Simulation summary

Q: What does LAK give for VFeRhPt in #47 (12 GPa) (remark: doubtful)?
A: The cell volume per atom is 14 Å^3/atom.

Q: What does vdW-DF3-opt1 give for Ti2VAu in #131?
A: The N(E) within ~0.2 eV of EF is 0.809 states/eV per atom.

Task: estimate the r²SCAN result for Hf4IrZn3 in #47.
Answer: formation energy from the elements -0.4 eV per atom

Task: estimate the HSE12s result for BaYBi in #139.
Answer: N(E) within ~0.2 eV of EF 0.985 states/eV per atom

Task: estimate the r²SCAN result for VRhTe in F-43m.
Answer: N(E) within ~0.2 eV of EF 0.559 states/eV per atom, mean Fermi speed 1.486 10⁵ m/s, degree of spin polarisation around EF 98.89 %, Voigt–Reuss–Hill shear modulus 30.27 GPa, aggregate Young's modulus Y (VRH) 84.00 GPa and elastic constant C11 164.8 GPa

Task: estimate the r²SCAN result for Pb5S2SeTe2 in I4mm.
Answer: a 4.420 Å, unit-cell edge length c 31.97 Å, crystal density 7.626 g cm⁻³, mean NN distance 2.937 Å, minimum first-shell distance around Se 2.867 Å and largest Se–ligand distance in the first coordination shell 3.126 Å

Task: estimate the WC result for rock-salt tantalum carbide in #225.
Answer: N(E) within ~0.2 eV of EF 0.312 states/eV per atom and mean Fermi speed 9.629 10⁵ m/s

Q: What does SevenNet-l3i5 (machine-learned potential) give for PbCuO2 in #65?
A: The cell volume per atom is 14 Å^3/atom.

Task: estimate the r²SCAN result for SnGeSi6 in #82 ((100) plane strained biaxially by -1.2%).
Answer: cell volume per atom 22 Å^3/atom

Task: estimate the MACE-MPA-0 (machine-learned potential) result for TiSiC2 in #186.
Answer: cell volume per atom 12 Å^3/atom

Task: estimate the PET-OMat-S (machine-learned potential) result for NiIrCu6 in #123 ((001) plane strained biaxially by -1%).
Answer: strain energy per atom 0.789 meV per atom and average in-plane stress (σxx + σyy)/2 (tensile > 0) -1.128 GPa

Task: estimate the r²SCAN result for ZrRuSi in #62 (+2.4% strain applied along the [001] axis).
Answer: a 6.462 Å, cell parameter along the b axis 4.044 Å, unit-cell edge length c 7.435 Å, crystal density 7.533 g cm⁻³, mean NN distance 2.562 Å and minimum first-shell distance around Ru 2.434 Å

Q: What does LDA give for CO2 in Pa-3 (at 4 GPa)?
A: The cell volume per atom is 11 Å^3/atom.
Experiment gives CO2 (Pa-3) at ambient pressure a volume of 14.82 Å³/atom (150 K, diffraction).

Q: What does HSE06+D3(BJ) give for AsS2 in #194 (remark: doubtful: it relaxed to a cell whose proportions differ from the given one's by over 8%)?
A: The cell volume per atom is 18 Å^3/atom.

Task: estimate the revPBE0 result for EuI3O9 in P21/c.
Answer: largest atomic spin magnetic moment 5.887 Bohr magnetons

Task: estimate the LDA (VWN) result for niobium monoxide in #221 (+1.5% strain applied along the [111] axis).
Answer: N(E) within ~0.2 eV of EF 0.399 states/eV per atom